Simulation summary

We ran PBEsol on tetragonal B3N2P in #119 (uniaxial strain ε = +1.5% along [100]) and found that its length of lattice vector c is 11.82 Å, its crystal density is 3.294 g/cm3, its average nearest-neighbor distance is 1.671 Å, its shortest P–neighbor distance in the first coordination shell is 1.865 Å, its longest P bond length in the first coordination shell is 1.875 Å and its average strain perpendicular to the loading direction is -0.206 %.

We ran r2SCAN on tetragonal SnTiO3 in P4mm (remark: doubtful: two programs disagree under PBEsol) and found that its length of lattice vector c is 4.548 Å.

We ran HSE06 on rhombohedral Mg2Cd3SeTe4 in #160 (under biaxial strain of +1.6% in the (10-10) plane) and found that its length of lattice vector c is 56.47 Å, its crystal density is 4.782 g/cm3, its average nearest-neighbor distance is 2.763 Å, its shortest Cd–neighbor distance in the first coordination shell is 2.737 Å, its longest Cd bond length in the first coordination shell is 2.862 Å and its perpendicular strain ε_⊥ along the (10-10) normal is -1.514 %.

When tetragonal Sr2ScSbO6 in #87 (under biaxial strain of -0.8% in the (110) plane) is calculated with r2SCAN, the length of lattice vector c is 8.061 Å, the crystal density is 5.646 g/cm3, the average nearest-neighbor distance is 2.108 Å, the shortest Sc–neighbor distance in the first coordination shell is 2.062 Å, the longest Sc bond length in the first coordination shell is 2.096 Å and the perpendicular strain ε_⊥ along the (110) normal is 0.495 %. Experiment gives unstrained Sr2ScSbO6 (tetragonal) a density of 5.49 g/cm³.

We ran HSE06 on tetragonal MgAg2SnSe4 in #121 (under biaxial strain of -0.5% in the (100) plane) and found that its length of lattice vector c is 12.41 Å, its crystal density is 5.082 g/cm3, its average nearest-neighbor distance is 2.584 Å, its shortest Mg–neighbor distance in the first coordination shell is 2.607 Å, its longest Mg bond length in the first coordination shell is 2.607 Å and its perpendicular strain ε_⊥ along the (100) normal is 0.726 %.

When Hf3Fe2Ni in P4/mmm (+2% uniaxial strain along [100]) is calculated with r2SCAN, the length of lattice vector c is 9.480 Å, the crystal density is 12.56 g/cm3, the average nearest-neighbor distance is 2.719 Å, the shortest Fe–neighbor distance in the first coordination shell is 2.715 Å, the longest Fe bond length in the first coordination shell is 2.719 Å and the average strain perpendicular to the loading direction is -0.539 %.

We ran r²SCAN+D3(BJ) on trigonal Ti2Mo2S5Te3 in #156 (uniaxial strain ε = +0.75% along [1-100]) (remark: doubtful: two programs disagree under rVV10) and found that its length of lattice vector c is 25.81 Å.

We ran HSE06 on K2NiF4-type Rb2MgF4 (uniaxial strain ε = +1% along [100]) and found that its length of lattice vector c is 13.87 Å, its crystal density is 3.869 g/cm3, its average nearest-neighbor distance is 2.265 Å, its shortest Mg–neighbor distance in the first coordination shell is 1.994 Å, its longest Mg bond length in the first coordination shell is 2.062 Å and its average strain perpendicular to the loading direction is -0.260 %. Measurements on unstrained Rb2MgF4 (K2NiF4 type, I4/mmm) find a = 4.055, c = 13.79 Å.

We ran PBEsol on KCuTe in P63/mmc (remark: doubtful) and found that its length of lattice vector c is 10.01 Å. Measurements on it find a = 4.46, c = 9.95 Å (diffraction).

When tetragonal TiAu4 in #87 (uniaxial strain ε = -0.75% along [100]) is calculated with r2SCAN, the length of lattice vector c is 3.991 Å, the crystal density is 16.39 g/cm3, the average nearest-neighbor distance is 2.809 Å, the shortest Au–neighbor distance in the first coordination shell is 2.794 Å, the longest Au bond length in the first coordination shell is 3.036 Å and the average strain perpendicular to the loading direction is 0.303 %. Experiment gives unstrained TiAu4 (D1a, I4/m) a = 6.46, c = 3.975 Å.

We ran r2SCAN on tetragonal Ga2AlSb3 in #119 (uniaxial strain ε = +1.2% along [100]) and found that its length of lattice vector c is 18.32 Å, its crystal density is 5.025 g/cm3, its average nearest-neighbor distance is 2.665 Å, its shortest Sb–neighbor distance in the first coordination shell is 2.659 Å, its longest Sb bond length in the first coordination shell is 2.680 Å and its average strain perpendicular to the loading direction is -0.278 %.

When hexagonal BN in #187 (uniaxial strain ε = -1.5% along [1-100]) is calculated with r²SCAN+rVV10 (remark: doubtful), the length of lattice vector c is 6.504 Å. In the lab, unstrained BN (α, hexagonal, P-6m2) shows a = 2.504, c = 6.661 Å.

We ran r2SCAN on tetragonal CuIn3Sb2Te2 in #115 (uniaxial strain ε = -2% along [100]) and found that its length of lattice vector c is 12.83 Å, its crystal density is 5.793 g/cm3, its average nearest-neighbor distance is 2.731 Å, its shortest Cu–neighbor distance in the first coordination shell is 2.600 Å, its longest Cu bond length in the first coordination shell is 2.616 Å and its average strain perpendicular to the loading direction is 0.572 %.

We ran PBEsol on cinnabar-type CdTe (under biaxial strain of +2.4% in the (10-10) plane) and found that its length of lattice vector c is 10.51 Å, its crystal density is 6.435 g/cm3, its average nearest-neighbor distance is 2.850 Å, its shortest Cd–neighbor distance in the first coordination shell is 2.849 Å, its longest Cd bond length in the first coordination shell is 2.878 Å and its perpendicular strain ε_⊥ along the (10-10) normal is -2.546 %. When unstrained CdTe (F-43m) is measured, the density is 5.85 g/cm³ (300 K).

When α-cristobalite SiO2 (under biaxial strain of -1% in the (100) plane) is calculated with HSE06, the length of lattice vector c is 7.028 Å, the crystal density is 2.230 g/cm3, the average nearest-neighbor distance is 1.609 Å, the shortest Si–neighbor distance in the first coordination shell is 1.609 Å and the longest Si bond length in the first coordination shell is 1.610 Å. Measurements on unstrained SiO2 (cristobalite, P41212) find a density of 2.26 g/cm³ (X-ray density, phase in fly ash sintered at 1200 C, X-ray diffraction). Measurements on unstrained SiO2 (tetragonal, P43212) find a = 4.971, c = 6.918 Å.

When monoclinic CrCu4 in #12 is calculated with r2SCAN, the length of lattice vector c is 10.65 Å, the crystal density is 8.881 g/cm3, the average nearest-neighbor distance is 2.499 Å and the average distance d_avg from Cr to the 12 nearest atoms is 2.543 Å.

When rhombohedral BaPt3 in #166 (uniaxial strain ε = -1.5% along [11-20]) is calculated with r2SCAN, the length of lattice vector c is 16.30 Å, the crystal density is 12.30 g/cm3, the average nearest-neighbor distance is 2.719 Å, the shortest Pt–neighbor distance in the first coordination shell is 2.631 Å, the longest Pt bond length in the first coordination shell is 2.982 Å and the average strain perpendicular to the loading direction is 0.302 %.

We ran r2SCAN on hexagonal V2GaC in #194 (uniaxial strain ε = +2.4% along [11-20]) and found that its length of lattice vector c is 12.68 Å, its crystal density is 6.387 g/cm3, its average nearest-neighbor distance is 2.175 Å, its shortest V–neighbor distance in the first coordination shell is 2.004 Å, its longest V bond length in the first coordination shell is 2.025 Å and its average strain perpendicular to the loading direction is -0.529 %. In the lab, unstrained V2GaC (MAX phase, P63/mmc) shows a = 2.93, c = 12.84 Å. In the lab, unstrained V2GaC (P63/mmc) shows a density of 6.39 g/cm³ (theoretical density from lattice parameters).

We ran r2SCAN on rhombohedral TlAsF6 in #148 (under biaxial strain of +3% in the (11-20) plane) and found that its length of lattice vector c is 7.751 Å and its crystal density is 5.177 g/cm3. When unstrained TlAsF6 (R-3) is measured, c = 7.59 Å (powder XRD).

When famatinite (Cu3SbS4) (uniaxial strain ε = -1% along [100]) is calculated with r2SCAN, the length of lattice vector c is 10.78 Å, the crystal density is 4.734 g/cm3, the average nearest-neighbor distance is 2.305 Å, the shortest Cu–neighbor distance in the first coordination shell is 2.285 Å, the longest Cu bond length in the first coordination shell is 2.295 Å and the average strain perpendicular to the loading direction is 0.386 %. Measurements on unstrained Cu3SbS4 (I-42m) find a = 5.394, c = 10.724 Å (polycrystal, XRD). Measurements on unstrained Cu3SbS4 (famatinite, I-42m) find a density of 4.58 g/cm³.

We ran HSE06 on Mg2Hg2SSe3 in P3m1 (-1% biaxial strain in the (10-10) plane) and found that its length of lattice vector c is 13.64 Å, its crystal density is 5.576 g/cm3, its average nearest-neighbor distance is 2.557 Å, its shortest S–neighbor distance in the first coordination shell is 2.449 Å, its longest S bond length in the first coordination shell is 2.581 Å and its perpendicular strain ε_⊥ along the (10-10) normal is 1.053 %.

We ran r2SCAN on trigonal SrRu2O6 in #162 (under biaxial strain of -0.8% in the (10-10) plane) and found that its length of lattice vector c is 5.067 Å, its crystal density is 5.284 g/cm3, its average nearest-neighbor distance is 1.990 Å, its shortest O–neighbor distance in the first coordination shell is 1.923 Å, its longest O bond length in the first coordination shell is 1.931 Å and its perpendicular strain ε_⊥ along the (10-10) normal is 0.756 %. Experimentally, unstrained SrRu2O6 (P-31m) has a = 5.207, c = 5.222 Å (7.5 K, neutron powder diffraction).

We ran r2SCAN on tetragonal BaFe2PAs in #107 (uniaxial strain ε = +1.5% along [100]) and found that its length of lattice vector c is 12.48 Å, its crystal density is 6.305 g/cm3, its average nearest-neighbor distance is 2.443 Å, its shortest As–neighbor distance in the first coordination shell is 2.298 Å, its longest As bond length in the first coordination shell is 2.312 Å and its average strain perpendicular to the loading direction is -0.456 %.

When rhombohedral VPbO2 in #166 (uniaxial strain ε = +2% along [11-20]) is calculated with PBEsol, the length of lattice vector c is 20.67 Å, the crystal density is 8.451 g/cm3, the average nearest-neighbor distance is 2.128 Å, the shortest Pb–neighbor distance in the first coordination shell is 2.488 Å, the longest Pb bond length in the first coordination shell is 2.488 Å and the average strain perpendicular to the loading direction is -0.924 %.

When tetragonal RuSn2 in #140 (under biaxial strain of +1.6% in the (100) plane) is calculated with r2SCAN, the length of lattice vector c is 5.859 Å, the crystal density is 9.389 g/cm3, the average nearest-neighbor distance is 2.793 Å, the shortest Sn–neighbor distance in the first coordination shell is 2.793 Å, the longest Sn bond length in the first coordination shell is 3.629 Å and the perpendicular strain ε_⊥ along the (100) normal is -1.209 %. Experiment gives unstrained RuSn2 (I4/mcm) a = 6.389, c = 5.693 Å (diffraction).

We ran r2SCAN on β-Sn in I41/amd (-0.8% biaxial strain in the (100) plane) and found that its length of lattice vector c is 3.179 Å, its crystal density is 7.208 g/cm3, its average nearest-neighbor distance is 3.039 Å, its shortest Sn–neighbor distance in the first coordination shell is 3.039 Å, its longest Sn bond length in the first coordination shell is 3.179 Å and its perpendicular strain ε_⊥ along the (100) normal is 0.794 %. Experiment gives unstrained Sn (body-centred tetragonal, I41/amd) a density of 7.28 g/cm³. Experiment gives unstrained Sn (β (white tin), body-centred tetragonal, I41/amd) a = 5.831, c = 3.181 Å.

We ran r2SCAN on trigonal CsLiZnF6 in #149 (remark: doubtful: two programs disagree under PBEsol) and found that its length of lattice vector c is 6.388 Å.

When Ga2AlPSb2 in P3m1 (-2% biaxial strain in the (10-10) plane) is calculated with r2SCAN, the length of lattice vector c is 10.10 Å, the crystal density is 4.799 g/cm3, the average nearest-neighbor distance is 2.484 Å, the shortest Ga–neighbor distance in the first coordination shell is 2.333 Å, the longest Ga bond length in the first coordination shell is 2.618 Å and the perpendicular strain ε_⊥ along the (10-10) normal is 1.315 %.

We ran r2SCAN on trigonal Hg3Zn3S5Se in #156 (remark: doubtful: two programs disagree under PBEsol) and found that its length of lattice vector c is 19.94 Å.

We ran r2SCAN on trigonal RbHgScF6 in #149 (uniaxial strain ε = +1.2% along [11-20]) (remark: doubtful: two programs disagree under PBEsol) and found that its length of lattice vector c is 5.706 Å.

When tetragonal Hg5SSe4 in #119 is calculated with r2SCAN (remark: doubtful: two programs disagree under PBEsol), the length of lattice vector c is 30.49 Å.

When SbN in C2/m is calculated with rev-vdW-DF2 (remark: doubtful), the length of lattice vector c is 8.936 Å.